When Ba3GeO (Pnma) is measured, the band gap is 0.58 eV (orthorhombic inverse perovskite, ceramic, 300 K, diffuse reflectance). Calculations on Ba₃GeO (Pnma) with r2SCAN+rVV10 yield a theoretical energy band gap of 0.43 eV. With DD-r2SCANH with spin-orbit coupling, we obtain for kyawthuite (BiSbO4) (C2/c) a theoretical energy band gap of 4.83 eV. In the lab, YCBr (C2/m) shows a band gap of 0 eV (a metal, no gap). Calculations on YCBr (C2/m) with r2SCAN+rVV10 yield a theoretical energy band gap of 0.00 eV. In the lab, NaNbO3 (Pbcm) shows a band gap of 3.4 eV (photoconductivity). Calculations on ilmenite sodium niobium oxide with evGW0 yield a theoretical energy band gap of 6.66 eV. With HSE06 hybrid DFT, we obtain for barium indium telluride (BaIn₂Te₄) (P4/nbm) a theoretical energy band gap of 1.49 eV. Calculations on potassium zinc oxide (K₂ZnO₂) (Ibam) with r2SCAN meta-GGA yield a theoretical energy band gap of 2.67 eV. Calculations on TlAsSe₂ (P2₁) with HSE06 hybrid DFT yield a theoretical energy band gap of 1.88 eV. With HSE06 hybrid DFT, we obtain for copper hafnium iodide (Cu₂HfI₆) (C2) a theoretical energy band gap of 1.98 eV. In experiments on TlI (Cmcm), the band gap is 2.79 eV. Calculations on thallous iodide (Fm3̄m) with HSE06 hybrid DFT yield a theoretical energy band gap of 2.59 eV. With r2SCAN meta-GGA, we obtain for CsBa₃(N₃)Te₃ (P2/m) a theoretical energy band gap of 2.15 eV. With HSE06 hybrid DFT, we obtain for gallium antimonate (P4̄2₁m) a theoretical energy band gap of 2.64 eV. With HSE06 hybrid DFT, we obtain for Hf₆CBr₁₂ (R3̄) a theoretical energy band gap of 0.90 eV.